We ran WC on AgCuO (P2$_1$/m, #11) (remark: doubtful: it includes the strain energy of another functional's geometry) and found that its heat of formation is -0.21 eV per atom.
We ran SevenNet-l3i5 (machine-learned potential) on LaPt$_4$CuGa$_2$ (C2/m, #12) ((001) in-plane biaxial strain of +1.5%) and found that its energy difference ΔE with respect to the unstrained lattice is 4.800 meV per atom and its mean in-plane stress (negative in compression) is 2.844 GPa.
When ordered In$_{0.25}$Ga$_{0.375}$Al$_{0.375}$As (P3m1, #156) is calculated with hybrid DFT (HSE06), the cell volume per atom is 24.2 Å³/atom.
When Cd2WNbN4 (P-6m2) (under an applied pressure of 5 GPa) is calculated with DFT (r2SCAN), the 589 nm reflectivity is 33.75 %, the index of refraction at 589 nm is 3.487, the optical extinction coefficient at a wavelength of 589 nm is 0.958, the index of refraction at 193 nm is 2.826 and the optical extinction coefficient at a wavelength of 193 nm is 2.325.
When Au7Al3 (C2/m) is calculated with DFT (PBEsol) (remark: doubtful), the average nearest-neighbor distance ⟨d$_{NN}$⟩ is 2.600 angstrom, the lattice constant b is 4.260 angstrom and the angle between the a and c axes of the conventional cell is 98.18 °.
We ran r2SCAN+rVV10 on L10 FeAu and found that its electronic DOS in a window of about ±0.2 eV centered on the Fermi energy is 0.556 states/eV per atom, its average band velocity magnitude at E$_F$ is 5.127 10⁵ m/s, its degree of spin polarisation around E$_F$ is -56.76 % and its highest spin moment of any atom is 3.186 μB. In experiments on FeAu (P4/mmm), the ordered moment is 2.5 μB (film, for Fe).
We ran LAK on TiVCr$_2$N$_4$ (Pmmm, #47) (at p = 2 GPa) and found that its magnetic moment per atom is 0.69 Bohr magnetons per atom.
We ran DFT (PBEsol) on CrRuFe$_2$ (P4/mmm, #123) (remark: doubtful) and found that its cell volume per atom is 11.4 Å³/atom.
When MgCd$_3$Zn$_2$S$_6$ (P3m1, #156) (-3% biaxial strain parallel to (11$\bar{2}$0), zero out-of-plane strain) is calculated with DFT-LDA, the hole effective mass (harmonic mean over directions) is 0.510 m₀.
We ran PET-OMat-S (machine-learned potential) on CoInSn (F$\bar{4}$3m, #216) and found that its heat of formation is -0.01 eV per atom.
We ran AK13 on C$_2$F$_3$N (P2$_1$/c, #14) (at p = 1.5 GPa) and found that its computed band gap is 7.55 eV.
We ran r2SCAN-L on Rb2LiNiF6 (Fm-3m) (spins alternating (111) planes) (remark: doubtful: it includes the strain energy of another functional's geometry) and found that its total energy relative to the FM-initialised calculation is 19.50 meV per Ni atom.
When zinc-blende ZnSe (F-43m) (+3.6% shear strain between [110] and [001]) is calculated with DFT-LDA, the energy difference ΔE with respect to the unstrained lattice is 3.750 meV per atom and the shear stress is 1.540 GPa.
We ran rVV10 on C$_{10}$H$_{12}$As$_2$O$_4$ (P$\bar{1}$, #2) (remark: without LO-TO splitting) and found that its maximum zone-center phonon frequency (no LO-TO splitting) is 3102 1/cm.
We ran DFT (r2SCAN) on RbAgF$_6$ (R$\bar{3}$m, #166) and found that its heat of formation is -1.51 eV per atom.
When SO3 (P21/c) (+2% uniaxial strain along [001]) is calculated with HSE06+BSE, the lowest direct exciton binding energy is 2.263 eV, the energy of the lowest optically active exciton is 5.811 eV and the n$_{BSE}$(589 nm) is 1.695.
We ran DFT (PBEsol) on Mo$_2$IrAg$_2$Pt$_3$ (Pmm2, #25) (uniaxial strain ε = -1% along [001]) and found that its cell volume per atom is 15.1 Å³/atom.
When ordered Mg$_{0.6}$Hg$_{0.4}$Se$_{0.4}$Te$_{0.6}$ (Imm2, #44) is calculated with DFT (PBEsol), the cell volume per atom is 31.4 Å³/atom.
When InRuO$_3$ (Pnma, #62) is calculated with DFT (PBEsol), the electronic DOS in a window of about ±0.4 eV centered on the Fermi energy is 0.579 states/eV per atom, the degree of spin polarisation around E$_F$ is -28.01 % and the highest spin moment of any atom is 0.688 μB.
We ran hybrid DFT (HSE06) on Mg$_3$Zn$_3$S$_5$Se (P1, #1) and found that its computed band gap is 3.71 eV.
When SiSn (P63mc) (+1% biaxial strain in the (0001) plane) is calculated with PET-OMAD-S (machine-learned potential), the energy difference ΔE with respect to the unstrained lattice is 1.962 meV per atom and the mean in-plane stress (negative in compression) is 1.170 GPa.
When RaO (P63/mmc) is calculated with DFT (r2SCAN), the isotropic shear modulus μ (Hill approximation) is 26.29 GPa, the Young's modulus (Voigt–Reuss–Hill average) is 69.80 GPa, the energy relative to the rock-salt phase is 5.32 meV per atom, the ν (Hill average) is 0.327 and the longitudinal sound speed in the polycrystalline material is 3.401 km/s.
We ran DFT-LDA on NaGaW$_2$O$_8$ (P$\bar{3}$m1, #164) and found that its average electron effective mass is 2.08 m₀.
We ran HSE06+D3 on xenon difluoride (I4/mmm, #139) (uniaxial strain ε = +1.5% along [001]) and found that its unit cell dimension a is 4.379 angstrom, its cell length c is 7.258 angstrom, its ρ is 4.040 g/cm³, its average nearest-neighbor distance ⟨d$_{NN}$⟩ is 1.995 angstrom, its shortest center-to-vertex distance in the F coordination polyhedron is 1.995 angstrom and its longest F bond length in the first coordination shell is 1.995 angstrom. Measurements on unstrained XeF2 (body-centred tetragonal, I4/mmm) find a density of 4.32 g/cm³ (298 K). Measurements on unstrained XeF2 (tetragonal, I4/mmm) find a = 4.315, c = 6.99 Å (single crystal, X-ray and neutron diffraction).
When CdBe$_7$S$_5$Se$_3$ (P3m1, #156) is calculated with HSE06+BSE, the lowest direct exciton binding energy is 0.414 eV and the energy of the lowest optically active exciton is 2.443 eV.
When CoNi12Au3 (P4/mmm) is calculated with DFT (r2SCAN), the cell volume per atom is 11.9 Å³/atom.
When PtCo$_3$Al$_4$ (P4/mmm, #123) is calculated with WC (remark: doubtful: it includes the strain energy of another functional's geometry), the heat of formation is -0.69 eV per atom.
When InGa$_2$ (I4/mmm, #139) (+3% biaxial strain parallel to (001), zero out-of-plane strain) is calculated with BEEF-vdW, the electronic DOS in a window of about ±0.2 eV centered on the Fermi energy is 0.465 states/eV per atom and the average band velocity magnitude at E$_F$ is 11.77 10⁵ m/s.
We ran hybrid DFT (HSE06) on CdSr2RhO5 (Immm) and found that its computed band gap is 0.00 eV.
We ran PET-OMat-S (machine-learned potential) on NbPtSTe3 (P3m1) (remark: doubtful: it includes the strain energy of another functional's geometry) and found that its heat of formation is -0.47 eV per atom.
We ran MS-PBEl on ordered Mg$_{0.8}$Zn$_{0.2}$Se$_{0.2}$Te$_{0.8}$ (Cm, #8) (remark: doubtful: it includes the strain energy of another functional's geometry) and found that its heat of formation is -0.88 eV per atom.
We ran DFT (r2SCAN) on Ca$_2$Cu$_6$P$_5$ (I4/mmm, #139) ((001) in-plane biaxial strain of -0.8%) and found that its ε$_⊥$ (normal to the (001) plane) is 0.695 %.